- SnSi5C4Ge2 (space group P3m1, No. 156): DFT (PBEsol) mean density of states in a window of roughly ±0.4 eV centred on EF 0.185 states/eV per atom
- LiCNS (space group P63mc): DFT (LDA) calculated smallest direct gap 4.233 eV
- Mg3Zn4S3Se4 (space group Imm2, No. 44), biaxial ε∥ = -3%, (001) plane: DFT (PBEsol) longest Mg–neighbour distance in the first coordination sphere 2.528 angstrom, relative change in the (001) interplanar spacing 3.730 %
- InGa3O6 (space group Cm, No. 8), ε_[001] = +0.8%, uniaxial: PET-OMat-S (machine-learned potential) cell volume per atom 11.9 Å^3/atom
- magnesium niobate (space group P-42_1m, No. 113), ε_[110] = +1.5%, uniaxial: DFT (PBE) strain energy 2.450 meV per atom, σ (uniaxial, tension positive) 4.737 GPa
- ZrTa2 (space group I4/mmm, No. 139), ε_[001] = +3%, uniaxial: PET-MAD-S 1.6 (machine-learned potential) strain energy 1.854 meV per atom, σ (uniaxial, tension positive) 0.835 GPa
- Zr3C (space group R-3c, No. 167): MACE-MPA-0 (machine-learned potential) cell volume per atom 18.9 Å^3/atom
- SnGeGaSb3Te8 (space group Pm, No. 6), +2.4% strain along [010], no Poisson relaxation: DFT (LDA) (remark: doubtful) strain energy 4.033 meV per atom
- hafnium titanate (space group C2, No. 5), biaxial ε∥ = +1%, (001) plane: DFT (PBEsol) strain energy 1.640 meV per atom, half-trace of the in-plane stress tensor (compression negative) 2.192 GPa
- 4H-Ge (space group P63/mmc), +0.75% biaxial strain in the (0001) plane: CHGNet 0.3.0 (machine-learned potential) frequency of the lowest Γ-point optical mode (negative values denote imaginary frequencies) 21.54 cm-1
- GeSiP2O (space group Cc, No. 9): DFT (PBEsol) cell volume per atom 18.6 Å^3/atom
- KFeSSe (space group Cc, No. 9), (001)-plane biaxial strain: +3.6%, cell clamped out of plane: DFT (PBEsol) (remark: not the ground state) mean density of states in a window of roughly ±0.2 eV centred on EF 0.478 states/eV per atom, near-EF spin polarization 45.61 %, maximum local spin moment 2.293 μ_B, strain energy 8.875 meV per atom, half-trace of the in-plane stress tensor (compression negative) 1.446 GPa
- Cu2InGaO4 (space group P-3m1, No. 164), biaxial ε∥ = +2.4%, (10-10) plane: r2SCAN+rVV10 frequency of the lowest Γ-point optical mode (negative values denote imaginary frequencies) 50.33 cm-1
- Ni5Cu3In4 (space group P3m1, No. 156): DFT (PBEsol) lattice constant a 4.240 angstrom, c-axis lattice parameter 10.57 angstrom, density ρ 9.520 g/cm³, ⟨dNN⟩ 2.565 angstrom, shortest center-to-vertex distance in the Ni coordination polyhedron 2.547 angstrom, longest Ni–neighbour distance in the first coordination sphere 3.054 angstrom
- ε-FeSi (space group P213): GW (G0W0 from PBE) calculated bandgap energy 0.29 eV; vs measured: band gap = 0.06 eV (electrical transport)
- zinc indium sulfide, nanosheet, uniaxial Δa/a0 = +3% at fixed transverse dimensions, with a the shortest lattice vector: DFT (LDA) (remark: doubtful) work function Φ 6.73 eV